Simulation summary

crystal	symmetry	system	measured	theory	remark	result
wurtzite CdSe	P63mc	on the r2SCAN+rVV10 structure	band gap 1.75 eV (hexagonal)	CAM-B3LYP	-	calculated smallest direct gap 3.92 eV
huebnerite manganese tungstate	-	-	a = 4.83, b = 5.76, c = 4.998 Å (300 K, neutron powder diffraction, on the paper's own axes)	r²SCAN+rVV10	-	lattice constant a 4.756 Å; cell parameter along the b axis 5.717 Å; cell length c 4.970 Å; angle β between lattice vectors a and c 91.02 °
Ni2P	P-62m	-	-	vdW-DF-cx	-	m_spin(Ni) 0.00 μB
cubic Laves phase LuAl₂	Fd3̄m	-	a = 7.742 Å (powder XRD)	LAK	-	lattice constant a 7.739 Å
perovskite NaOsO₃	-	-	band gap 0.1 eV (extrapolated to 0 K, by optical conductivity)	DFT-HSE06	-	calculated energy band gap 1.7 eV
K₂Mn(SO₄)₂·2H₂O	P1̄	-	volume 11.94 Å³/atom (diffraction)	HSE06+D3	D3 may have made this false	atomic volume 12 Å³/atom
europium iridium silicide (EuIr₂Si₂)	I4/mmm	-	volume 16.78 Å³/atom (diffraction)	HSE06+D3	-	atomic volume 16 Å³/atom
InTe	Fm-3m	-	a = 6.154 Å	DFT-HSE06	-	lattice constant a 6.222 Å
gurimite (barium orthovanadate)	-	-	-	HSEsol	-	formation energy per atom -3.0 eV/atom
B3 beryllium telluride	-	-	-	HSE06, corrected for spin-orbit coupling	-	formation energy per atom -0.5 eV/atom
double perovskite cesium sodium iron chloride	Fm3̄m	-	optical gap 2.1 eV (roughly, at room temperature, by optical absorption and photoluminescence, on a single crystal)	revTPSS	-	calculated energy band gap 1.1 eV
defect chalcopyrite cadmium indium telluride	-	-	smallest direct gap 1.25 eV	AM05	-	calculated smallest direct gap 0.89 eV
intermetallic CaMg₂Bi₂	P3̄m1	r2SCAN+rVV10 optimized structure	-	G₀W₀@r²SCAN	-	calculated energy band gap 1.5 eV
siderite (FeCO3)	R-3c	-	a = 4.689, c = 15.373 Å (siderite, calcite type)	vdW-DF2	-	lattice constant a 4.788 Å; cell length c 15.684 Å
indium(I) iodide	Cmcm	-	-	revPBE	it relaxed far from the starting structure	calculated smallest direct gap 2.32 eV
TiRh	P4/mmm	-	-	BLYP	-	m_spin(Ti) 0.00 μB
cubic uranium dioxide	-	-	-	vdW-DF3-opt2	-	magnetic moment 0.7 μB/atom
NaBH4	P42/nmc	-	a = 4.354, c = 5.907 Å (tetragonal, 78 K, body-centred cell, X-ray diffraction)	vdW-DF3-opt2	-	lattice constant a 4.276 Å; cell length c 5.785 Å
perovskite potassium tantalate	-	-	band gap 3.6 eV (n-type)	RPBE	-	calculated energy band gap 2.2 eV
cubic Laves phase HfCo₂	-	-	formation enthalpy -118.2 kJ/mol, or -0.4084 eV/atom (298 K, direct synthesis calorimetry)	revTPSS	-	formation energy per atom -0.4 eV/atom
orthorhombic ytterbium ferrite	-	-	-	HSEsol	-	electronic dielectric constant 5.13
La₄InSbS₉	P4₁2₁2	-	-	r²SCANh	-	formation energy per atom -1.9 eV/atom
gallium nitride	-	-	formation enthalpy -130 kJ/mol (a quantity whose measured values have been debated)	DFT-PBE	-	formation energy per atom -0.4 eV/atom
cesium tetrachlorocuprate	Pnma	-	-	revPBE+D3	-	single-crystal elastic constant C33 20.0 GPa; single-crystal elastic constant C44 1.4 GPa; single-crystal elastic constant C66 3.4 GPa